Formula  Space group  Case  experiment  Functional  Remark  Result
monoclinic ordered CdS₀.₂₅Se₀.₇₅  C2/m  (010)-oriented surface, 9.8-Å-thick slab  -  PBEsol  -  work function 4.99 eV
CsCl-type YAl  -  -  -  r²SCAN-L  -  density of states within about 0.2 eV of the Fermi level 0.342 states/eV per atom; mean Fermi velocity 5.699 10⁵ m/s
kesterite Ag₂ZnGeSe₄  -  As_Se, sublattice concentration 1/16  -  HSE06  -  lattice constant a 6.018 Å; lattice constant c 11.09 Å; mean distance from the doped site to its 4 nearest neighbours 2.508 Å; change in volume per atom -0.164 %
orthorhombic HfTi₅In₆  Immm  (001)-oriented surface, 6.3-Å-thick slab  -  HSE12  -  calculated band gap 0.00 eV
rhombohedral HNiOF  R3m  Pd_Ni, sublattice concentration 1/7  -  r²SCAN  doubtful: the run may have ended in a false, metastable or unconverged electronic or spin state  net spin moment of the cell 10 μB
Pd₄Au₅  -  (001) thin film, ~12 Å thick ({100} of the parent cubic lattice), outermost Au replaced by Ag  -  HSE06  -  work function 4.79 eV
triclinic Na₃Pb₂Cl₈  P1̄  -  -  PBEsol  -  volume 28.6 Å³ per atom
chalcopyrite copper aluminum selenide  -  -  band gap 2.67 eV (chalcopyrite)  r²SCAN  -  calculated widest gap near the Fermi level 1.500 eV; calculated gap between filled and empty levels 1.500 eV
stannite Cu2ZnGeS4  I-42m  -  band gap 2.25 eV (stannite, 300 K, direct)  DD-RSH-CAM  -  calculated widest gap near the Fermi level 2.095 eV; calculated gap between filled and empty levels 2.095 eV
Co2TiO4  Imma  Zr substituting for Ti, 1 in 4  -  PBEsol  not the ground state  substitution energy -0.35 eV
K2HSBr  P21/m  (010) surface, 7.2 Å film  -  HSE06  -  surface energy 0.21 J/m²
trigonal Pt₃Pd₂Zn₄  P3̄m1  (112̄0)-oriented surface, 8.5-Å-thick slab  -  r²SCAN+rVV10+SOC  doubtful: it includes the strain energy of another functional's geometry  surface energy 1.80 J/m²
Ba2Ag3ZnAl4  P-4m2  neutral Zn-on-Al antisite (site 2 of 3), 40-atom cell, from the pure elements  -  HSE06  doubtful: it includes the strain energy of another functional's geometry  formation energy 0.14 eV
monoclinic La₄Y₂C₃Se₃  C2/m  -  -  HSEsol  doubtful  electron effective mass 0.18 electron masses
rhombohedral Nb₃Ru₄Ga  R3̄m  neutral Va_Nb (14-fold site), supercell of 32 atoms  -  r²SCAN+SOC  -  density of states within about 0.4 eV of the Fermi level 0.551 states/eV per atom
tetragonal ordered CuGa₀.₅Al₀.₅Te₂  I4̄2m  neutral Cu_Al, supercell of 32 atoms  CuGa0.5Al0.5Te2 (alloy, I-42d): band gap 1.42 eV (nanostructure)  HSE06  -  calculated widest gap near the Fermi level 0.835 eV; calculated gap between filled and empty levels 0.000 eV